DFT results

Task: estimate the mBEEF result for cobalt copper indium antimonide (CoCuInSb) (space group P2/m, monoclinic) (remark: doubtful: it includes the strain energy of another functional's geometry).
Answer: formation energy -0.02 eV/atom

Q: What does DFT (LDA) give for D03-ordered triiron aluminide (-0.75% uniaxial strain along [110])?
A: The density of states within about 0.2 eV of the Fermi level is 1.220 states/eV per atom, the mean Fermi velocity is 1.797 10⁵ m/s, the spin polarisation near the Fermi level is 13.03 %, the largest spin moment on one atom is 2.172 μB, the magnetocrystalline anisotropy (positive for an easy axis) is -0.005 meV/atom and the magnetocrystalline anisotropy per volume (positive for an easy axis) is -0.079 MJ/m³.
In experiments on unstrained Fe3Al (D03, Fm-3m), the magnetic anisotropy constant is -0.008 MJ/m³ (300 K, ordered). In experiments on unstrained Fe3Al (Fm-3m), the ordered moment is 1.46 μB (for Fe, Fe II site, average).

Q: What does PBEsol+D3(BJ) give for calcium zinc oxide (Ca₂ZnO₃) (space group P-3m1, trigonal)?
A: The formation energy is -2.71 eV/atom.

Q: What does WC give for MgHf3N4 (space group I4/mmm)?
A: The density of states within about 0.2 eV of the Fermi level is 0.200 states/eV per atom.

Task: estimate the DFT-r2SCAN result for WN (tungsten mononitride) (space group Pnma, orthorhombic).
Answer: volume 10.2 Å³/atom
In experiments on WN (P-6m2), the volume is 10.23 Å³/atom (diffraction).

Q: What does SCAN+rVV10 give for niobium chromium carbide (NbCr₃C₄) (space group Pm-3m, cubic) (-3% biaxial strain in the (001) plane, other dimensions held) (remark: doubtful)?
A: The energy relative to the unstrained cell is 37.98 meV/atom and the mean in-plane stress, positive in tension is -23.51 GPa.

Task: estimate the mTASK result for B3 magnesium selenide (-1.5% biaxial strain in the (001) plane).
Answer: onset of strong absorption (10 per μm) 6.709 eV, reflectance at 589 nm 8.696 %, refractive index at 589 nm 1.836, extinction coefficient at 589 nm 0.000, refractive index at 193 nm 2.440 and extinction coefficient at 193 nm 0.110
In experiments on unstrained MgSe (rock salt, Fm-3m), the refractive index is 2.44 (at 589 nm).

Q: What does HSE12 give for Ge₃SiSn₆ (space group Imm2, orthorhombic) (at 2 GPa)?
A: The volume is 28.4 Å³/atom.

Q: What does EAM (force field) give for B2 PdAl (space group Pm-3m) (+1.6% biaxial strain in the (001) plane)?
A: The volume is 15.6 Å³/atom.

Q: What does PET-OMAD-S (machine-learned potential) give for NaCu2LaP2 (space group P-3m1)?
A: The volume is 18.6 Å³/atom.

Q: What does MACE-MPA-0 (machine-learned potential) give for indium tin arsenide (In₂SnAs) (space group P6₃/mmc, hexagonal) (remark: without LO-TO splitting)?
A: The highest zone-center phonon is 128 cm-1.

Q: What does DFT-r2SCAN give for ytterbium scandium rhodium telluride (YbScRh₂Te₂) (space group P-4m2, tetragonal) (+1% biaxial strain in the (001) plane, other dimensions held)?
A: The mean in-plane stress, positive in tension is 2.255 GPa.